## Nb₃CN₂ (#187), (11-20) surface, 9.0 Å film
PBE results
electron work function: 4.05 eV

## 6R-tantalum diselenide, two-dimensional crystal, 4 layers
r²SCAN results
remark: doubtful
electron work function: 5.52 eV
expt.: TaSe2 (P63/mmc): work function = 5.5 eV (film, 4 layers, in-situ ultraviolet photoemission)

## IrCuAl₄ (#97), (100) surface, 6.1 Å film
PBE results
electron work function: 4.33 eV

## epsilon-tantalum mononitride (#189), (10-10) surface, 12.0 Å film
PBEsol results
electron work function: 4.45 eV
expt.: TaN (phase not stated): work function = 4.3 eV (film, approximate, gate metal)

## NbV₂Si₆ (#21), (001) surface, 12.9 Å film
PBE results
electron work function: 4.22 eV

## HfTi₃ (#47), (110) surface, 9.7 Å film
PBE results
remark: doubtful: the cells may differ in a second way, such as a distortion that only some of them made, so their differences needn't come from the stated change
electron work function: 4.38 eV

## W₆C₅ (#12), (110) surface, 4.4 Å film
PBEsol results
electron work function: 4.35 eV

## Ni₂AlSb (#25), (110) surface, 7.2 Å film
PBE results
electron work function: 4.40 eV

## IrPtSi₂ (#26), (010) surface, 12.2 Å film
PBE results
electron work function: 4.68 eV

## Heusler Ru₂TiSn (#225), (110) surface, 4.4 Å film
LDA results
electron work function: 4.72 eV

## HfZr, film with its surfaces parallel to the (11-20) planes, about 10 Å thick, with Ga for the outermost Hf
r2SCAN+SOC results
electron work function: 3.60 eV

## PtCu (#12), (100) surface, 14.6 Å film
LDA results
electron work function: 4.94 eV

## rock-salt indium(III) nitride (#225), (001) surface, 4.7 Å film
r2SCAN+D4 results
remark: doubtful
electron work function: 4.31 eV

## MnSiSb2 (P3m1), (11-20) surface, 8.1 Å film
PBEsol results
electron work function: 4.65 eV

## gallium-I, (100) surface, 6.8 Å film
BLYP results
electron work function: 4.03 eV
expt.: Ga (orthorhombic, Cmce): work function = 4.2 eV

## Mn₂CdSi (#123), (110) surface, 3.9 Å film
PBEsol results
electron work function: 4.36 eV